Calculated properties

formula & space group & case & functional & result & observed \\
\hline
trigonal TaSiC$_{2}$ & P3m1 & - & DFT-r2SCAN & a 3.208 angstrom; lattice constant c 5.518 angstrom; crystal density 7.868 g cm⁻³; average nearest-neighbour interatomic distance 1.959 angstrom & - \\
trigonal trimagnesium diantimonide & P-3m1 & - & DFT-PBEsol & a 4.555 angstrom; lattice constant c 7.182 angstrom; crystal density 4.071 g cm⁻³; average nearest-neighbour interatomic distance 2.877 angstrom & a = 4.573, c = 7.229 Å (D5_2), density = 4.088 g/cm³ (298 K) \\
columbium & - & - & DFT-PBEsol & a 3.270 angstrom; crystal density 8.824 g cm⁻³; average nearest-neighbour interatomic distance 2.832 angstrom; average distance between Nb and its 8 nearest neighbours 2.832 angstrom & a = 3.3 Å (body-centred cubic, 300 K, X-ray diffraction), density = 8.57 g/cm³ (cubic, 298 K) \\
NiB & Cmcm & at 9 GPa & DFT-PBEsol & a 2.855 angstrom; unit-cell edge length b 7.249 angstrom; lattice constant c 2.941 angstrom; crystal density 7.584 g cm⁻³; average nearest-neighbour interatomic distance 1.918 angstrom; distance from nickel to the closest atom in its first coordination shell 2.060 angstrom & NiB (CrB type, Cmcm) at ambient pressure: density = 7.13 g/cm³; NiB (oC8, Cmcm): a = 2.93 Å (on the paper's own axes) \\
B3N2As & I-4m2 & - & DFT-PBEsol & a 2.830 angstrom; lattice constant c 12.13 angstrom; crystal density 4.627 g cm⁻³; average nearest-neighbour interatomic distance 1.698 angstrom; distance from arsenic to the closest atom in its first coordination shell 1.950 angstrom; largest As–ligand distance in the first coordination shell 1.950 angstrom & - \\
trigonal ScAlN$_{2}$ & P3m1 & - & DFT-PBEsol & a 3.328 angstrom; lattice constant c 5.101 angstrom; crystal density 3.392 g cm⁻³; average nearest-neighbour interatomic distance 1.940 angstrom; distance from aluminum to the closest atom in its first coordination shell 1.884 angstrom; largest Al–ligand distance in the first coordination shell 1.978 angstrom & - \\
orthorhombic magnesium selenide & Cmc2$_{1}$ & - & DFT-PBEsol & a 4.221 angstrom; unit-cell edge length b 7.308 angstrom; lattice constant c 6.783 angstrom; crystal density 3.279 g cm⁻³; average nearest-neighbour interatomic distance 2.569 angstrom; average distance between Mg and its 4 nearest neighbours 2.571 angstrom & MgSe (rock salt, Fm-3m): density = 4.2 g/cm³ \\
rhombohedral Zn$_{2}$STe & R3m & - & DFT-PBEsol & a 4.044 angstrom; lattice constant c 19.85 angstrom; crystal density 5.146 g cm⁻³; average nearest-neighbour interatomic distance 2.397 angstrom; distance from zinc to the closest atom in its first coordination shell 2.305 angstrom; largest Zn–ligand distance in the first coordination shell 2.625 angstrom & - \\